DFT results

orthorhombic ZrHfO4 (Cmmm, #65); PET-MAD-S 1.6 (machine-learned potential); cell volume per atom 12.7 Å^3/atom
orthorhombic AlZr4Sc (Cmmm, #65); HSE; cell volume per atom 22.3 Å^3/atom
tetragonal TaNaLi2S4 (P-42m, #111), (001)-plane biaxial strain: +1.5%; MACE-MPA-0 (machine-learned potential); cell volume per atom 33.3 Å^3/atom
NaLaTe2 (R3m); r²SCAN; cell volume per atom 35.9 Å^3/atom
W3RuN4 (P-3m1); r²SCAN; cell volume per atom 10.1 Å^3/atom
orthorhombic In3Cu2TiZr2 (Amm2, #38); GGA-PBEsol; cell volume per atom 18.3 Å^3/atom
W2B3 (Imm2); PET-OMat-S (machine-learned potential); cell volume per atom 9.8 Å^3/atom
rhombohedral Pb3BeS2Te2 (R3m, #160); r²SCAN; cell volume per atom 33.4 Å^3/atom
tetragonal HgMgSe2 (P-4m2, #115); GGA-PBEsol; cell volume per atom 27.5 Å^3/atom
NbPtGa (F-43m); SCAN; cell volume per atom 17.8 Å^3/atom
trigonal CdSr2O3 (P-3m1, #164); GGA-PBEsol; cell volume per atom 15.3 Å^3/atom
orthorhombic SrO2 (Immm, #71), 10 GPa; HSE; cell volume per atom 13.9 Å^3/atom; vs measured: SrO2 (I4/mmm) at ambient pressure: volume 13.76 Å³/atom (diffraction)
monoclinic ThAg2K2S4 (C2/m, #12); MS1; cell volume per atom 25.4 Å^3/atom
tetragonal InPd5Sb (P4/mmm, #123); GGA-PBEsol; cell volume per atom 16.9 Å^3/atom
tetragonal SnZn2AuNa (I4mm, #107); r²SCAN; cell volume per atom 20.6 Å^3/atom
tetragonal AuKSe2 (P4/mbm, #127), (100)-plane biaxial strain: -1%; LDA; cell volume per atom 25.1 Å^3/atom; vs measured: unstrained AuKSe2 (P4/mbm): volume 27.16 Å³/atom (diffraction)